Calculated properties

When rhombohedral Rh2H [R-3m] is calculated with r2SCAN meta-GGA (remark: the magnetic order is undecided), the maximum atomic magnetic moment μ_max is 0.57 μB, the net magnetization is 0.51 T, the Fermi-level spin polarization magnitude is 25 % and the energy advantage of parallel spin alignment over the best alternative arrangement is 2 meV per magnetic atom.

We ran r2SCAN meta-GGA on hexagonal Nb7Si2N10 [P63/mmc] (remark: the magnetic order is undecided) and found that its maximum atomic magnetic moment μ_max is 0.09 μB, its net magnetization is 0.03 T and its Fermi-level spin polarization magnitude is 31 %.

When tetragonal Sr4TiNb2WO12 [I4/mmm] is calculated with r2SCAN meta-GGA, the maximum atomic magnetic moment μ_max is 0.51 μB, the net magnetization is 0.00 T, the Fermi-level spin polarization magnitude is 0.00 % and the energy advantage of parallel spin alignment over the best alternative arrangement is -7 meV per magnetic atom.

We ran r2SCAN meta-GGA on orthorhombic FeNiB2 [Pmc21] and found that its maximum atomic magnetic moment μ_max is 1.89 μB, its net magnetization is 0.00 T, its Fermi-level spin polarization magnitude is 0.00 % and its energy advantage of parallel spin alignment over the best alternative arrangement is -44 meV per magnetic atom.

When orthorhombic Ni5Cu2Be5Zn2 [Pmm2] is calculated with r2SCAN meta-GGA (remark: the magnetic order is undecided), the maximum atomic magnetic moment μ_max is 0.12 μB, the net magnetization is 0.01 T, the Fermi-level spin polarization magnitude is 2 % and the energy advantage of parallel spin alignment over the best alternative arrangement is 0.0 meV per magnetic atom.

When PbBO3 [R-3c] is calculated with r2SCAN meta-GGA (remark: the magnetic order is undecided), the maximum atomic magnetic moment μ_max is 0.04 μB, the net magnetization is 0.03 T, the Fermi-level spin polarization magnitude is 18 % and the energy advantage of parallel spin alignment over the best alternative arrangement is 0.0 meV per magnetic atom.

When tetragonal FeAsO4 [I41md] is calculated with r2SCAN+U, the maximum atomic magnetic moment μ_max is 3.95 μB, the net magnetization is 0.00 T and the energy advantage of parallel spin alignment over the best alternative arrangement is -91 meV per magnetic atom. Experiment gives FeAsO4 (P21/c) an ordered moment of 4.01 μB (for Fe, 4.2 K, time-of-flight neutron powder diffraction).

We ran r2SCAN+U on Ca2AgNi2V2O8(AsO4) [I41/acd] (remark: the magnetic order is undecided) and found that its maximum atomic magnetic moment μ_max is 1.70 μB, its net magnetization is 0.20 T and its energy advantage of parallel spin alignment over the best alternative arrangement is 0.0 meV per magnetic atom.

We ran r2SCAN meta-GGA on SrCaNi2H6 [Amm2] and found that its maximum atomic magnetic moment μ_max is 0.35 μB and its net magnetization is 0.00 T.

When tetragonal KCu3O4 [P4/mmm] is calculated with r2SCAN+U, the maximum atomic magnetic moment μ_max is 0.62 μB, the net magnetization is 0.00 T and the energy advantage of parallel spin alignment over the best alternative arrangement is -191 meV per magnetic atom.

We ran r2SCAN+U on Bi3FeMo2O12 [C2/c] and found that its maximum atomic magnetic moment μ_max is 3.85 μB, its net magnetization is 0.00 T and its energy advantage of parallel spin alignment over the best alternative arrangement is -4 meV per magnetic atom.

We ran r2SCAN meta-GGA on monoclinic YTiRuO6 [C2/m] and found that its maximum atomic magnetic moment μ_max is 1.54 μB, its net magnetization is 0.00 T and its energy advantage of parallel spin alignment over the best alternative arrangement is -31 meV per magnetic atom.

We ran r2SCAN+U on ScMo2O6 [P21] and found that its maximum atomic magnetic moment μ_max is 1.05 μB and its net magnetization is 0.00 T.

We ran r2SCAN meta-GGA on tetragonal SrLaNiO4 [I4mm] and found that its maximum atomic magnetic moment μ_max is 1.05 μB, its net magnetization is 0.00 T, its Fermi-level spin polarization magnitude is 0.00 % and its energy advantage of parallel spin alignment over the best alternative arrangement is -5 meV per magnetic atom.

We ran r2SCAN meta-GGA on CuAu-I-type MnPt and found that its maximum atomic magnetic moment μ_max is 4.05 μB, its net magnetization is 0.00 T, its Fermi-level spin polarization magnitude is 0.00 % and its energy advantage of parallel spin alignment over the best alternative arrangement is -182 meV per magnetic atom. In the lab, it shows an ordered moment of 4.3 μB (for Mn, atomically ordered).

We ran r2SCAN+U on CrO2 [Pbcn] and found that its maximum atomic magnetic moment μ_max is 1.97 μB, its net magnetization is 0.83 T, its Fermi-level spin polarization magnitude is 100 % and its energy advantage of parallel spin alignment over the best alternative arrangement is 73 meV per magnetic atom. In the lab, CrO2 (P42/mnm) shows a saturation magnetisation of 0.647 T (298 K).

When orthorhombic CdMnVO5 [Pbam] is calculated with r2SCAN meta-GGA, the maximum atomic magnetic moment μ_max is 3.07 μB, the net magnetization is 0.00 T and the energy advantage of parallel spin alignment over the best alternative arrangement is -86 meV per magnetic atom.

We ran r2SCAN meta-GGA on cubic Co17Al15 [Fm-3m] and found that its maximum atomic magnetic moment μ_max is 2.23 μB, its net magnetization is 0.00 T, its Fermi-level spin polarization magnitude is 0.00 % and its energy advantage of parallel spin alignment over the best alternative arrangement is -4 meV per magnetic atom.

When triclinic TaV3O7 [P1] is calculated with r2SCAN+U, the maximum atomic magnetic moment μ_max is 1.53 μB, the net magnetization is 0.00 T and the energy advantage of parallel spin alignment over the best alternative arrangement is -12 meV per magnetic atom.

We ran r2SCAN meta-GGA on trigonal K3Fe2Sc(SeO3)6 [P-31m] and found that its maximum atomic magnetic moment μ_max is 3.96 μB, its net magnetization is 0.00 T and its energy advantage of parallel spin alignment over the best alternative arrangement is -19 meV per magnetic atom.

When tetragonal NiIr2O6 [P42/mnm] is calculated with DFT-LDA, the maximum atomic magnetic moment μ_max is 0.75 μB, the net magnetization is 0.00 T, the Fermi-level spin polarization magnitude is 0.00 % and the energy advantage of parallel spin alignment over the best alternative arrangement is -19 meV per magnetic atom.

When tetragonal Fe8Co3Au [P4/mmm] is calculated with r2SCAN meta-GGA, the maximum atomic magnetic moment μ_max is 3.04 μB, the net magnetization is 2.25 T, the Fermi-level spin polarization magnitude is 41 % and the energy advantage of parallel spin alignment over the best alternative arrangement is 57 meV per magnetic atom.

We ran r2SCAN meta-GGA on tetragonal La2Lu6Ga [I4/mmm] (remark: the magnetic order is undecided) and found that its maximum atomic magnetic moment μ_max is 0.42 μB, its net magnetization is 0.00 T, its Fermi-level spin polarization magnitude is 0.00 % and its energy advantage of parallel spin alignment over the best alternative arrangement is -2 meV per magnetic atom.

When rhombohedral Hf2Mn3Ir [R-3m] is calculated with r2SCAN meta-GGA (remark: the magnetic order is undecided), the maximum atomic magnetic moment μ_max is 3.09 μB, the net magnetization is 0.00 T, the Fermi-level spin polarization magnitude is 0.00 % and the energy advantage of parallel spin alignment over the best alternative arrangement is -54 meV per magnetic atom.